First-principles data

| Compound | Symmetry | Case | Theory | Remark | Result | experiment |
|---|---|---|---|---|---|---|
| MnFeCo₂B₂ | Fmm2 | - | DFT (PBEsol) | - | DOS within ~0.4 eV of E_F 0.815 states/eV per atom; spin polarisation of the electronic states near the Fermi level -13.40 %; maximum local spin moment 1.444 μB; ΔE_mix vs. Fmmm FeCoB and Fmmm MnCoB -6.192 meV per atom | - |
| Nb₂CN | P4/mmm | - | revPBE | - | DOS within ~0.4 eV of E_F 0.459 states/eV per atom | - |
| zirconium trialuminide (ZrAl₃) | C2/m | - | DFT (PBE) | - | DOS within ~0.4 eV of E_F 0.266 states/eV per atom | - |
| Li₂ZnVO₄ | P6̄m2 | - | DFT (PBE) | - | DOS within ~0.4 eV of E_F 0.124 states/eV per atom | - |
| RuPtCu₂Al₄ | Cmm2 | Fe(Al) (site 1 of 3), 25% Fe | DFT (PBE) | - | DOS within ~0.4 eV of E_F 0.478 states/eV per atom; spin polarisation of the electronic states near the Fermi level -12.49 %; net spin magnetization integrated over the cell 3.416 μB; maximum local spin moment 2.762 μB | - |
| ordered Si₀.₅Ge₂.₅C₂ | Cm | - | r2SCAN meta-GGA | - | DOS within ~0.4 eV of E_F 0.186 states/eV per atom | - |
| PtPdTe₂S₂ | Pm | - | revTPSS | - | DOS within ~0.4 eV of E_F 0.346 states/eV per atom | - |
| ZrNi2 | Fd-3m | - | DFT (PBE) | - | DOS within ~0.4 eV of E_F 1.068 states/eV per atom | - |
| ordered Ta₀.₆Nb₀.₄C | R3̄m | - | DFT (PBE) | - | DOS within ~0.4 eV of E_F 0.328 states/eV per atom | - |
| GeSi₃C₃Sn | Cm | - | revTPSS | - | DOS within ~0.4 eV of E_F 0.098 states/eV per atom | - |
| NbW₃S₂Se₆ | P3m1 | - | DFT-LDA | - | DOS within ~0.4 eV of E_F 0.234 states/eV per atom | - |
| MoVSSe₃ | P3m1 | neutral v(Se) (site 3 of 3), 24-atom cell | PBE+D3(BJ) | - | DOS within ~0.4 eV of E_F 0.364 states/eV per atom; spin polarisation of the electronic states near the Fermi level -25.45 %; net spin magnetization integrated over the cell 3.267 μB; maximum local spin moment 0.744 μB | - |
| TaW₃S₈ | Cm | - | optB86b-vdW | doubtful | DOS within ~0.4 eV of E_F 0.231 states/eV per atom | - |
| beta-titanium tribromide | P6₃/mcm | Sn(Ti), 1 in 6 | SCAN | - | DOS within ~0.4 eV of E_F 0.316 states/eV per atom; spin polarisation of the electronic states near the Fermi level 31.52 %; net spin magnetization integrated over the cell 0.285 μB; maximum local spin moment 0.308 μB | - |
| CoCu3Al2 | R-3m | Pt substituting for Cu (8-fold site), 16.7% Pt | DFT (PBEsol) | - | DOS within ~0.4 eV of E_F 0.733 states/eV per atom; spin polarisation of the electronic states near the Fermi level -23.76 %; maximum local spin moment 0.581 μB | - |
| ZrGeSb | P4/nmm | neutral V(Ge), 24-atom cell | DFT-LDA | - | DOS within ~0.4 eV of E_F 0.399 states/eV per atom | - |
| FePtNi6 | P4/mmm | Au substituting for Ni (next to 8 Ni and 4 Pt), 16.7% Au | DFT (PBEsol) | - | DOS within ~0.4 eV of E_F 1.105 states/eV per atom; spin polarisation of the electronic states near the Fermi level -44.58 %; net spin magnetization integrated over the cell 5.936 μB; maximum local spin moment 2.833 μB | - |
| HfZrTi₂N₂ | Cmmm | - | r2SCAN+D3(BJ) | - | DOS within ~0.4 eV of E_F 0.468 states/eV per atom | - |
| nickel ditelluride (NiTe₂) | C2/m | Cr(Ni), under -0.75% of biaxial strain in the (10-10) plane, 1 in 8 | rev-vdW-DF2 | - | DOS within ~0.4 eV of E_F 0.517 states/eV per atom; spin polarisation of the electronic states near the Fermi level -0.42 %; net spin magnetization integrated over the cell 2.756 μB; maximum local spin moment 2.700 μB | - |
| BiTaS4 | Cm | - | DFT-LDA | doubtful | DOS within ~0.4 eV of E_F 0.238 states/eV per atom | - |
| copper (Cu) | Fm3̄m | Au(Cu), 1 in 27 | LDA (VWN) | doubtful: the k-mesh, or the interpolation on it, may be too coarse | DOS within ~0.4 eV of E_F 0.295 states/eV per atom | - |
| TaSnSe₄ | P3̄m1 | Zr(Ta), 1 in 4 | PBE+D3(BJ) | - | DOS within ~0.4 eV of E_F 0.286 states/eV per atom | - |
| fcc nickel | - | - | DFT (PBEsol) | - | DOS within ~0.4 eV of E_F 1.561 states/eV per atom; spin polarisation of the electronic states near the Fermi level -68.16 %; maximum local spin moment 0.684 μB | ordered moment = 0.6 μB (for Ni, reduced to saturation at 0 K) |
| ordered Zr₀.₂₅Ti₀.₇₅Si | Pm | neutral Zr(Ti) (site 2 of 3), 32-atom cell | revTPSS | - | DOS within ~0.4 eV of E_F 0.383 states/eV per atom | - |
| TiRuO₄ | P4̄2₁m | neutral V(O) (next to 2 Ru and 1 Ti), 24-atom cell | DFT (PBE) | - | DOS within ~0.4 eV of E_F 0.511 states/eV per atom | - |
| ordered TaSe₁.₂₅S₀.₇₅ | - | two-dimensional (2D) nanosheet | r2SCAN meta-GGA | - | DOS within ~0.4 eV of E_F 0.541 states/eV per atom | - |
| CaMn₅S₆ | C2/m | - | DFT (PBE) | not the ground state | DOS within ~0.4 eV of E_F 0.365 states/eV per atom; spin polarisation of the electronic states near the Fermi level 10.68 %; maximum local spin moment 4.224 μB | - |
| TiNbSi₄ | F222 | - | DFT (PBE) | - | DOS within ~0.4 eV of E_F 0.279 states/eV per atom | - |
| TiTaNb₂N₄ | P3m1 | neutral V(Ta), 32-atom cell | DFT (PBEsol) | - | DOS within ~0.4 eV of E_F 0.373 states/eV per atom | - |
| Be5Au | F-43m | Si substituting for Be (6-fold site), 5% Si | DFT (PBEsol) | - | DOS within ~0.4 eV of E_F 0.174 states/eV per atom | - |
| Ni₄As₃Se₅ | R3 | - | DFT (PBEsol) | - | DOS within ~0.4 eV of E_F 0.526 states/eV per atom | - |
| ordered GaP₀.₅Sb₀.₅ | R3m | Cd(Ga) (next to 1 P and 3 Sb), 12.5% Cd | DFT-LDA | - | DOS within ~0.4 eV of E_F 0.150 states/eV per atom | - |